Calculated properties

## Ba2RuSnO6 in P4/mmm
MACE-MPA-0 (machine-learned potential) results
remark: without LO-TO splitting
highest Γ-point phonon frequency: 615 cm^-1

## ordered Sn1.5Ge1.5As4 in R3, uniaxial strain ε = -1% along [0001]
r2SCAN meta-GGA results
strain-induced change in total energy: 0.723 meV atom⁻¹
axial stress under uniaxial loading (tensile positive): -0.895 GPa

## GaIn3Se3Te in P3m1, under biaxial strain of -2.4% in the (0001) plane
PBE+D3(BJ) results
strain-induced change in total energy: 9.157 meV atom⁻¹
half-trace of the in-plane stress tensor (compression negative): -2.031 GPa

## Al7Nb3Ru2 in Fmmm
GGA-PBE results
electronic DOS in a window of about ±0.4 eV centered on the Fermi energy: 0.700 states/eV per atom

## tetragonal cesium superoxide, under biaxial strain of -1.2% in the (001) plane
r2SCAN meta-GGA results
calculated band gap Eg: 0.00 eV

## HfO4V in I-4m2, under biaxial strain of -3% in the (001) plane
GGA-PBE results
magnetization M: 0.17 Bohr magnetons per atom

## TiO2 in P6422, -1% biaxial strain in the (0001) plane
GFN1-xTB (tight binding) results
orientationally averaged effective hole mass (harmonic average): 2.630 mₑ
strain-induced change in total energy: 0.630 meV atom⁻¹
half-trace of the in-plane stress tensor (compression negative): -0.592 GPa
experimental value: unstrained TiO2 (anatase, I41/amd): hole mass = 0.8 m_e (298 K)

## MnSe2TaTe2 in P-6m2
DFT-LDA results
remark: not the ground state
magnetization M: 0.44 Bohr magnetons per atom

## calcite-type aluminum orthoborate, +3% biaxial strain parallel to (0001), zero out-of-plane strain
GGA-PBEsol results
remark: without LO-TO splitting
highest Γ-point phonon frequency: 1177 cm^-1

## AgCsF2 in R-3m
SevenNet-0 (machine-learned potential) results
formation energy per atom: -1.74 eV per atom

## WMoTe4 in P-6m2
SCAN results
conduction-band effective mass: 0.48 mₑ

## Ta2VC3 in P-3m1, -2.4% uniaxial strain along [0001]
GGA-PBE results
electronic DOS in a window of about ±0.2 eV centered on the Fermi energy: 0.413 states/eV per atom
strain-induced change in total energy: 8.388 meV atom⁻¹
axial stress under uniaxial loading (tensile positive): -10.41 GPa

## t-hafnia, at 12 gigapascals
r2SCAN meta-GGA results
calculated lowest direct band-gap energy E_dir: 4.934 eV
experimental value: HfO2 (monoclinic, P21/c) at ambient pressure: smallest direct gap = 5.61 eV (powder, 300 K, diffuse reflectance)

## IrK2MoO6 in P4/mmm
vdW-DF-cx results
magnetization M: 0.06 Bohr magnetons per atom

## B8CrW3 in P3m1
SevenNet-l3i5 (machine-learned potential) results
Hill-averaged shear modulus GH: 123.9 GPa
VRH Young's modulus: 329.5 GPa
C11: 488.6 GPa
C12: 235.9 GPa
C13: 230.7 GPa
C33: 533.1 GPa

## rocksalt zirconium monoarsenide, under biaxial strain of +0.5% in the (001) plane
GGA-PBE results
atomic volume: 20.5 Å³ per atom
experimental value: unstrained ZrAs (P63/mmc): volume = 20.16 Å³/atom (diffraction)

## galena (lead(II) sulfide) in Fm-3m
GGA-PBE results
a-axis length: 6.000 Å
calculated density: 7.358 g/cm³
average nearest-neighbor distance ⟨dNN⟩: 3.000 Å
experimental value: a = 5.936 Å (halite, 298 K), density = 7500 kg/m³, or 7.5 g/cm³ (cubic, 299 K)

## Ga3N7Sc4 in C2/m
r2SCAN meta-GGA results
conduction-band effective mass: 0.47 mₑ

## ordered Sn0.25Si0.25Ge0.5 in R3m, under biaxial strain of +1% in the (10-10) plane
GGA-PBEsol results
unit-cell parameter c: 40.90 Å
calculated density: 4.829 g/cm³
average nearest-neighbor distance ⟨dNN⟩: 2.486 Å
minimum distance from Ge to its nearest neighbors: 2.403 Å
maximum distance from Ge to its first-shell neighbors: 2.668 Å
out-of-plane strain ε⊥ for the (10-10) orientation: -0.631 %

## InN6Sc2Y3 in Cm, under biaxial strain of -2.25% in the (010) plane
GGA-PBEsol results
maximum distance from In to its first-shell neighbors: 2.398 Å
out-of-plane strain ε⊥ for the (010) orientation: 1.357 %

## CSi7 in R3, uniaxial strain ε = -1.5% along [11-20]
GGA-PBEsol results
electronic DOS in a window of about ±0.2 eV centered on the Fermi energy: 0.147 states/eV per atom
strain-induced change in total energy: 1.795 meV atom⁻¹
axial stress under uniaxial loading (tensile positive): -2.435 GPa

## AuLiO6Ta2 in R3
GGA-PBE results
remark: doubtful
orientationally averaged effective hole mass (harmonic average): 1.509 mₑ

## NbO6SnSrTi in F-43m, at 7.5 gigapascals
CHGNet 0.3.0 (machine-learned potential) results
atomic volume: 12.5 Å³ per atom

## BaGd in Pm-3m, under biaxial strain of -1% in the (001) plane
DFT-LDA results
remark: doubtful
electronic DOS in a window of about ±0.2 eV centered on the Fermi energy: 3.481 states/eV per atom
spin polarization P close to the Fermi level: -49.01 %

## ordered GeS0.5Se0.5 in Pmn21, at 1.5 gigapascals
PBE0@PBE results
calculated lowest direct band-gap energy E_dir: 2.284 eV
experimental value: GeS0.5Se0.5 (alloy, Pnma) at ambient pressure: smallest direct gap = 1.38 eV (polarised absorption and photoreflectance)

## ordered InSe0.25S0.75 in P3m1
PET-MAD-S 1.6+D3(BJ) (machine-learned potential) results
Hill-averaged shear modulus GH: 16.45 GPa
VRH Young's modulus: 42.14 GPa
C11: 76.80 GPa
C12: 29.21 GPa
C13: 13.84 GPa
C33: 41.02 GPa

## hcp ruthenium, +2.25% biaxial strain parallel to (0001), zero out-of-plane strain
EAM (force field) results
wavenumber of the lowest-lying optical phonon at the Brillouin zone centre (negative if imaginary): 192.8 cm^-1

## In4PAs3 in Amm2
GFN1-xTB (tight binding) results
atomic volume: 27.7 Å³ per atom

## ordered Mg0.75Zn0.25O in Pm-3m, under biaxial strain of +2% in the (001) plane
rigid-ion Morse (force field) results
atomic volume: 9.7 Å³ per atom

## Dy2Co2Cd in Pbam
GGA-PBE results
a-axis length: 7.102 Å
b: 7.135 Å
unit-cell parameter c: 3.909 Å

## ordered Ga0.5Al0.5Sb in R3m
GGA-PBE results
ΔE vs. P-4m2 order: -0.614 meV atom⁻¹

## GaMg3N in Pm-3m
GGA-PBEsol results
a-axis length: 4.258 Å
calculated density: 3.369 g/cm³
average nearest-neighbor distance ⟨dNN⟩: 2.305 Å